PBE+D3 gives Al4As2S3 (P-6m2) (remark: doubtful) a density of states within about 0.4 eV of the Fermi level of 0.208 states/eV per atom.
r²SCAN predicts that Hg2STe (R3m) has a density of states within about 0.4 eV of the Fermi level of 0.086 states/eV per atom.
r²SCAN gives InAlNSb (P3m1) a volume of 22 Å³/atom.
When SiO2 (amorphous, fused silica) is measured, the band gap is 9.0 eV (298 K). HSE03 predicts that SiO2 (P6_322) has a theoretical widest gap near the Fermi level of 6.932 eV and a theoretical gap between filled and empty levels of 6.932 eV.
PBEsol gives CdHgS2 (P3m1) a formation energy of -0.4 eV/atom.
PBEsol predicts that C substituting for N (next to 3 Al and 1 Ga) in GaAlN2 (P3m1) (1 in 18) has a substitution energy of 4.7 eV.
PBE gives the (10-10) surface of MoAl5 (P6322) (8.5 Å film) a surface energy of 1.9 J/m2.
r2SCAN+D3(BJ) predicts that Hf8S11ClSe4 (P3m1) (remark: doubtful: the moment doesn't fit the electron count, so bands are partly filled on this k-mesh) has a theoretical widest gap near the Fermi level of 0.932 eV and a theoretical gap between filled and empty levels of 0.000 eV.
r²SCAN gives the K2NiF4-type Sr2VO4 (0 0 1) surface (18.8 Å thick layer) a density of states within about 0.2 eV of the Fermi level of 0.313 states/eV per atom, a spin polarisation near the Fermi level of 96.63 % and a largest spin moment on one atom of 0.806 μB.
HSE06 predicts that VW2NbS8 (Pmm2) has a largest spin moment on one atom of 1.219 μB.
PET-OMat-S (machine-learned potential) predicts that the Al2PAs (11-20) surface (R3m) (13.9 Å thick layer) has a surface energy of 0.8 J/m2.
r²SCAN gives Ag2NiSn (P4/nmm) a lattice constant a of 4.238 Å, a lattice constant c of 7.404 Å, a density of 9.818 g/cm³, a mean distance to the nearest neighbour of 2.712 Å and a shortest distance between two atoms of 2.609 Å.
MACE-MPA-0 (machine-learned potential) gives the Ti2CO (11-20) surface (R-3m) (7.5 Å thick layer) a surface energy of 2.7 J/m2.
PBEsol+D3 predicts that Cd4STeSe2 (Pm) (remark: doubtful: it includes the strain energy of another functional's geometry) has an energy of mixing from Cd4SSe3 and Cd4STe3 in the Pmm2 structure of 6.287 meV/atom.
PET-OMat-S (machine-learned potential) predicts that Hf3As2S3 (P-62m) has a bulk modulus of 96 GPa.
In the lab, bulk Sn3N4 (Fd-3m) shows a band gap of 1.6 eV (powder, soft X-ray absorption and emission spectroscopy). vdW-DF predicts that the beta-Sn3N4 (0001) surface (P6_3/m) (8.7 Å thick layer) has a theoretical band gap of 0.0 eV.
PBE+D3 predicts that AgInSn (Amm2) has a mean Fermi velocity of 11.08 10⁵ m/s.
optB86b-vdW predicts that a sheet of Ga2TeSe (P-3m1) (3 layers thick) has a hole mass (harmonic mean over directions) of 1.278 m_e.
PBE gives an O_N center in Ta2CN (P3m1) (-3% equibiaxial strain parallel to (0001), O doping level 25%) a lattice constant a of 3.166 Å, a lattice constant c of 6.124 Å, a mean distance from the doped site to its 4 nearest neighbours of 2.183 Å and a change in volume per atom of 0.895 %.
PBE predicts that the Pd2GeSi (0 0 1) surface (P2_1) (10.7 Å thick layer) (remark: doubtful: the cells may differ in a second way, such as a distortion that only some of them made, so their differences needn't come from the stated change) has a work function of 4.4 eV.
LDA gives the (11-20) surface of Pb5Se4Te (R-3m) (8.7 Å film) an ionization potential of 5.0 eV.
r²SCAN gives a Cd_Ag center (14-fold site) in SrAg4Sb2 (R-3m) (doped with 25% cadmium) a lattice constant a of 4.710 Å, a lattice constant c of 26.26 Å, a mean distance from the doped site to its 14 nearest neighbours of 3.179 Å and a change in volume per atom of 1.868 %.
SCAN predicts that PbSrHf2O6 (P4/mmm) has a theoretical band gap of 3.6 eV.
LDA gives the MnSnGe (1 0 0) surface (P4/nmm) (10.8 Å thick layer) (remark: not the ground state; doubtful: it includes the strain energy of another functional's geometry) a surface energy of 1.0 J/m2.